Simulation summary

| Compound | Symmetry | System | Theory | Remark | Result | lab value |
|---|---|---|---|---|---|---|
| Sc₃AlO | Cmmm, no. 65 | - | HSE06 | - | mean atomic volume 17 Å3/atom | - |
| Sr3Ti2ZrO9 | P-3m1 | +2.4% biaxial strain in the (0001) plane | rigid-ion Morse (force field) | - | mean atomic volume 13 Å3/atom | - |
| Mg₃SSeTe | Cm, no. 8 | - | r2SCAN | - | electron effective mass 0.23 m_0 | - |
| Zr₄O | Pm3̄m, no. 221 | - | RPA@r2SCAN | - | heat of formation -1.2 eV atom⁻¹ | - |
| B4AsBi3 | I-42m | - | LDA | - | mh* (harmonic average over directions) 0.154 m_0 | - |
| FeCoPt2 | P4/mmm | - | MVS | - | near-Fermi-level density of states (DOS, window half-width ≈ 0.4 eV) 0.643 states/eV per atom; spin polarisation of the electronic states near the Fermi level -59.80 %; highest spin moment of any atom 3.287 μB | - |
| LaRu₂Ga₂ | I4/mmm, no. 139 | - | PBEsol | - | heat of formation -0.4 eV atom⁻¹ | - |
| CaAl₂O₄ | Fd3̄m, no. 227 | - | PBEsol | - | bulk modulus B 170 GPa | - |
| Rb2ZrBr6 | I4/m | - | PET-OMat-S (machine-learned potential) | - | mean atomic volume 38 Å3/atom | - |
| cubic perovskite BaNbO₃ | - | at 5 GPa | r2SCAN | - | cell parameter a 4.064 Å; crystallographic density Dx 6.881 g/cm³; mean nearest-neighbour distance 2.201 Å; shortest O–neighbor distance in the first coordination shell 2.032 Å; largest O–ligand distance in the first coordination shell 2.032 Å; volume change -2.528 % | BaNbO3 (Pm-3m) at ambient pressure: a = 4.039 Å (diffraction) |
| Mg₂Zn₂SeTe₃ | Cm, no. 8 | - | r2SCAN | - | calculated Eg (direct) 1.841 eV | - |
| LaY₃Pd₄O₁₀ | Pm, no. 6 | -1.2% biaxial strain in the (001) plane | PBE0 | - | calculated Eg (direct) 3.878 eV | - |
| BaSrAg2As2 | P-3m1 | - | PET-OMAD-S (machine-learned potential) | - | heat of formation -0.8 eV atom⁻¹ | - |
| PdCoO₂ delafossite | - | +1.5% uniaxial strain along [0001] | HSE12s | - | near-Fermi-level density of states (DOS, window half-width ≈ 0.2 eV) 0.073 states/eV per atom; E(ε) − E(0) 4.356 meV per atom; uniaxial tensile stress (negative in compression) 9.207 GPa | - |
| Pb3CdTe4 | P4/mmm | - | PBEsol | - | modulus of rigidity (Hill average) 23.95 GPa; VRH-averaged elastic modulus E 61.23 GPa; elastic constant C11 76.15 GPa; elastic constant C12 47.35 GPa; elastic constant C13 12.44 GPa; elastic constant C33 117.0 GPa | - |
| Nb₈Ag | I4/mmm, no. 139 | -1% biaxial strain in the (001) plane | HSE06 | - | mean atomic volume 18 Å3/atom | - |
| Hf₃S₂Se₃Te | P3m1, no. 156 | - | LDA | - | calculated E_gap 0.0 eV | - |
| ZrNbWPd | Immm, no. 71 | -2% uniaxial strain along [010] | HSEsol | - | calculated E_gap 0.0 eV | - |
| BaSiF | R3̄m, no. 166 | - | vdW-DF3-opt2 | doubtful: the gap is so narrow that the bands may be crossed or inverted | calculated E_gap 0.1 eV | - |
| Hf₃C | Immm, no. 71 | - | HSE06 | - | mean atomic volume 18 Å3/atom | - |
| MoCo | P4/mmm, no. 123 | - | MACE-MPA-0 (machine-learned potential) | - | mean atomic volume 13 Å3/atom | - |
| TiPtCu | P4/nmm, no. 129 | - | PBEsol | - | heat of formation -0.6 eV atom⁻¹ | - |
| RhPt₅ | C2/m, no. 12 | - | BLYP | - | mean atomic volume 16 Å3/atom | - |
| Au2GaAlO4 | Pmma | - | DD-r2SCANH+SOC | - | calculated Eg (direct) 1.579 eV | - |
| CsNa₂Sb | R3̄m, no. 166 | - | PET-MAD-S 1.6 (machine-learned potential) | - | modulus of rigidity (Hill average) 10.49 GPa; VRH-averaged elastic modulus E 24.49 GPa; elastic constant C11 41.85 GPa; elastic constant C12 7.61 GPa; elastic constant C13 3.25 GPa; elastic constant C33 14.25 GPa | - |
| Sn3SiGe4 | Cm | at 2 GPa | r2SCAN | without LO-TO splitting | maximum zone-center phonon frequency (no LO-TO splitting) 356 cm^-1 | - |
| TiRh₂Zn | Pmmm, no. 47 | - | r2SCAN | - | mean atomic volume 14 Å3/atom | - |
| Ca₄NBiTe | Cmcm, no. 63 | - | r2SCAN | - | heat of formation -1.4 eV atom⁻¹ | - |
| Ti2PdAg | Fm-3m | - | r2SCAN | - | net magnetic moment μ 0.6 Bohr magnetons per atom | - |
| CsRbCa₂P₂ | P4mm, no. 99 | - | LDA | - | mean atomic volume 31 Å3/atom | - |
| fluorite-type Al₂Cu | Fm3̄m, no. 225 | - | r2SCAN | - | crystallographic density Dx 4.145 g/cm³; mean nearest-neighbour distance 2.482 Å; cell parameter a 5.732 Å; d_min(Cu–any atom) 2.482 Å | Al2Cu (θ, I4/mcm): density = 4.36 g/cm³ |
| BiSbS₂Br₂ | P1̄, no. 2 | - | HSE06+D3(BJ) | - | modulus of rigidity (Hill average) 16.72 GPa; VRH-averaged elastic modulus E 41.31 GPa; highest Γ-point phonon frequency of the simulation cell 336.1 cm^-1; energy of mixing ΔE_mix (reference states: SbSBr and BiSBr, both in space group C2/m) -9.451 meV per atom; Poisson's ratio (Voigt–Reuss–Hill average) 0.235 | - |